DFT results

## Li13P4N10Br3 (Fm-3m, #225)
HSE results
calculated minimum vertical gap between the valence and conduction bands: 4.89 eV
calculated band gap with SOC: 4.78 eV
crystal density: 2.89 g/cc
formation energy ΔEcp relative to the most competing phases: -4 meV/atom

## CuHg2GaS4 (I-4)
HSE results
calculated minimum vertical gap between the valence and conduction bands: 1.02 eV
calculated band gap with SOC: 1.01 eV

## Sr2Mg(BO3)2 (C2/m)
HSE results
calculated minimum vertical gap between the valence and conduction bands: 6.52 eV
measured: optical gap 7.21 eV (single crystal, UV cut-off edge in transmission)

## brannerite-type ZnV2O6
HSE results
calculated minimum vertical gap between the valence and conduction bands: 3.85 eV
measured: smallest direct gap 2.6 eV (powder, diffuse reflectance)